First-principles data

Experimentally, CoPt (P4/mmm) has a net moment of 1.2 μB/atom. Within DFT-LDA, L10 CoPt (remark: not the ground state) is found to have a net spin moment of 0.00 μ_B/atom.

Nb6ON5 (I4/mmm) was studied in DFT (r2SCAN), where its unit-cell parameter a equals 6.061 Å, its c lattice constant equals 8.296 Å, its mass per unit volume equals 7.012 g cm⁻³ and its mean nearest-neighbour distance equals 2.097 Å.

Cu$_3$Mo$_4$ (Fmmm, orthorhombic) (+1.2% uniaxial strain along [001]) was studied in hybrid DFT (HSE06), where its calculated VBM–CBM gap equals 0.00 eV.

NaCaLuH6 (P-6) was studied in r2SCAN+rVV10 (remark: doubtful: it includes the strain energy of another functional's geometry), where its E$_{form}$ equals -0.63 eV atom⁻¹.

In the lab, unstrained ZnTe (P63mc) shows a volume of 27.59 Å³/atom (diffraction). wurtzite ZnTe (P63mc) (+2% uniaxial strain along [11-20]) was studied in AM05, where its V/N equals 28.5 Å^3/atom.

OsNa$_2$Cl$_6$ (R-3, rhombohedral) (-1.5% biaxial strain in the (0001) plane) was studied in revTPSS, where its net spin moment equals 0.00 μ_B/atom.

Experimentally, unstrained AlAu2Mn (Fm-3m) has a saturation moment per atom of 0.775 μB. AlAu$_2$Mn (Pmmm, orthorhombic) (on the lattice of MnAu2Ga) was studied in hybrid DFT (HSE06), where its net spin moment equals 0.00 μ_B/atom.

PtBaK$_2$O$_4$ (I-4m2, tetragonal) was studied in DFT (r2SCAN), where its DOS within ~0.2 eV of E$_F$ equals 1.383 states/eV per atom.

Within PET-MAD-S 1.6 (machine-learned potential), Cu$_3$Pt (P4/nmm, tetragonal) is found to have a V/N of 12.5 Å^3/atom.

InLuCl$_6$ (C2/m, monoclinic) was studied in r2SCAN+D3(BJ), where its electron band mass equals 0.95 m_0.

Measurements on unstrained ZnS (6H, P63mc) find a band gap of 3.84 eV. Within GLLB-SC, 6H-ZnS (P63mc) (+2% biaxial strain in the (10-10) plane) is found to have a calculated VBM–CBM gap of 3.27 eV.

Within DFT (r2SCAN), V8O15 (P-1) (+2.25% uniaxial strain along [010], other dimensions held) is found to have a net spin moment of 0.43 μ_B/atom.

Cu$_3$CeB$_2$ (P6/mmm, hexagonal) was studied in PET-OMat-S (machine-learned potential), where its elastic constant C$_{44}$ equals 103.5 GPa, its ν$_{VRH}$ equals 0.288, its polycrystalline longitudinal sound velocity equals 5.479 km/s, its polycrystalline transverse sound velocity equals 2.992 km/s and its Debye temperature derived from elastic moduli equals 429.5 K.

BaFeO6ScSr (F-43m) was studied in SevenNet-0 (machine-learned potential) (remark: not the ground state), where its softest optical mode frequency at q = 0 (negative if unstable) equals 81.32 cm^-1.

Al$_3$In$_4$N$_2$P$_5$ (R3m, rhombohedral) (on the lattice of In4Al3N2As5) was studied in DFT (r2SCAN), where its mean nearest-neighbour distance equals 2.346 Å and its mean distance d$_{avg}$ of the 4 nearest atoms from the P site equals 2.497 Å.

AgLuO$_2$ (P6$_3$/mmc, hexagonal) was studied in DFT (r2SCAN), where its K$_0$ equals 123 GPa.